Task: estimate the GGA-PBEsol result for a sheet of WSe2.
Answer: cell parameter a 3.271 Å, mean nearest-neighbour (NN) spacing 2.524 Å and geometric thickness (center to center of the outermost atoms) 3.348 Å

Q: What does GGA-PBEsol give for N6 Nb2 Ta1 V3 (space group Pm) (-3% axial strain along [010] at fixed cross-section)?
A: The density of electronic states g(E) within roughly 0.4 eV on either side of the Fermi level is 0.164 states/eV per atom, the strain energy Es is 17.95 meV/atom and the applied uniaxial stress (σ > 0 for tension) is -20.49 GPa.

Task: estimate the GGA-PBEsol result for ordered Mg0.5Zn0.5O (space group P3m1) ((11-20) plane strained biaxially by +3%).
Answer: static dielectric constant ε0 8.1

Task: estimate the GGA-PBEsol result for Cd2 Mg3 Se6 Zn1 (space group P1) (P1-type order, 60% pairs of dissimilar atoms).
Answer: hole conductivity effective mass (directional harmonic mean) 0.384 m_0 and energy relative to the Cm ordering with 40% unlike pairs -3.772 meV/atom

Q: What does GGA-PBE give for Co2 Ge3 Pt2 Si1 (space group Pm)?
A: The volume is 14.8 Å3/atom.

Task: estimate the GGA-PBE result for a sheet of BiSbS3.
Answer: calculated band gap Eg 0.87 eV

Q: What does PET-OMat-S+D3(BJ) (machine-learned potential) give for CuPt-ordered InAlP2 (space group R3m)?
A: The volume is 22.8 Å3/atom.

Task: estimate the PBE+D3(BJ) result for RuSe2 (space group P-3m1).
Answer: volume 18.8 Å3/atom
Experimentally, RuSe2 (Pa-3) has a volume of 17.41 Å³/atom (diffraction).

Q: What does GGA-PBEsol give for Al4 Cu3 Pt1 (space group P4/mmm) ((001) plane strained biaxially by -1.5%)?
A: The density of electronic states g(E) within roughly 0.2 eV on either side of the Fermi level is 0.250 states/eV per atom and the direction-averaged in-plane stress σip (positive for tension) is -0.774 GPa.

Q: What does r²SCAN+SOC give for Bi1 Br1 O2 Sr1 (space group Cmcm)?
A: The isotropic shear modulus μ (Hill approximation) is 22.18 GPa, the E_Hill is 56.76 GPa, the Voigt-Reuss-Hill Poisson ratio ν_VRH is 0.280, the longitudinal acoustic velocity (polycrystalline average) is 3.370 km s⁻¹, the polycrystalline shear wave velocity is 1.864 km s⁻¹ and the θD from elastic constants is 223.2 K.

Task: estimate the r2SCAN meta-GGA result for ordered Hg0.5Mg0.5Se (space group P3m1).
Answer: volume 27.9 Å3/atom

Task: estimate the HSE06@PBE result for hexagonal lanthana (space group P-3m1) (ε_[0001] = +2%, uniaxial) (remark: doubtful).
Answer: calculated band gap Eg 5.85 eV
Measurements on unstrained La2O3 (P-3m1) find a band gap of 5.4 eV.

Task: estimate the PET-MAD-S 1.6 (machine-learned potential) result for C1 In2 Te1 (space group R3m) ((0001) plane strained biaxially by +0.5%).
Answer: strain energy Es 0.472 meV/atom and direction-averaged in-plane stress σip (positive for tension) 0.619 GPa

Q: What does DFT-LDA give for 2H-SiC (space group P63mc) (-1.5% biaxial strain in the (0001) plane)?
A: The volume is 10.0 Å3/atom.
Experiment gives unstrained SiC (P63mc) a volume of 10.34 Å³/atom (diffraction).

Q: What does PET-OMat-S (machine-learned potential) give for BaSrTi2O6 (BST50) (space group P4/mmm) (ε_[001] = -1.5%, uniaxial)?
A: The volume is 12.6 Å3/atom.

Q: What does GGA-PBEsol give for La1 Nb1 O8 Ta1 Y1 (space group P2) ((001) plane strained biaxially by +1.5%)?
A: The largest La–ligand distance in the first coordination shell is 2.623 Å and the (001) out-of-plane strain is -1.126 %.